Computed values

Experiment gives unstrained HfO2 (P21/c) a volume of 11.53 Å³/atom (diffraction). We ran DFT (r2SCAN) on anatase HfO2 in I41/amd (uniaxially strained by +1% along [001]) and found that its volume is 13.9 Å³ per atom.
We ran DFT (r2SCAN) on monoclinic BiSrBO4 in C2/m (remark: doubtful) and found that its electron effective mass is 0.80 electron masses.
We ran EV93 on cubic AcSeCl in F-43m and found that its mean electronic relative permittivity is 4.592, its long-wavelength refractive index (mean over directions) is 2.143 and its birefringence (extraordinary less ordinary index) is 0.000.
When tetragonal TaNaCs2Se4 in I-42m is calculated with SCAN, the calculated band gap is 2.43 eV.
When Au in Fm-3m (+0.75% uniaxial strain along [111]) is calculated with optB86b-vdW, the resistivity times mean free path, ρλ (in the basal plane) is 8.471 10⁻¹⁶ Ω m² and the resistivity times mean free path, ρλ (along c) is 8.537 10⁻¹⁶ Ω m².
We ran DFT (r2SCAN) on RuCuAl4 in R-3m and found that its density is 4.630 g/cm³, its mean distance to the nearest neighbour is 2.501 Å, its lattice constant a is 4.083 Å, its lattice constant c is 20.31 Å and its mean distance from the Ru site to its 8 nearest neighbours is 2.508 Å.
We ran HSE06+D3(BJ) on C6N4 in P21/c (at 1 GPa) (remark: without LO-TO splitting) and found that its highest zone-center phonon is 2396 cm⁻¹.
When monoclinic TaHf3Se6Te2 in P2/m is calculated with DFT (r2SCAN), the calculated band gap is 0.00 eV.
When monoclinic InAgTe2O8 in C2/m (ε_biax = +1.5% in the (001) plane) is calculated with hybrid DFT (HSE06), the longest distance from Te to its first shell of neighbours is 1.824 Å and the strain normal to the (001) plane is -0.978 %.
When tetragonal AgSr2 in I4/mcm is calculated with PET-OMat-S (machine-learned potential), the volume is 38.6 Å³ per atom.
When rhombohedral ZrHfCS in R3m is calculated with hybrid DFT (HSE06), the density of states within about 0.2 eV of the Fermi level is 0.076 states/eV per atom.
When La3Y2LuSe3S3 in Cm is calculated with BEEF-vdW, the formation energy is -1.98 eV per atom.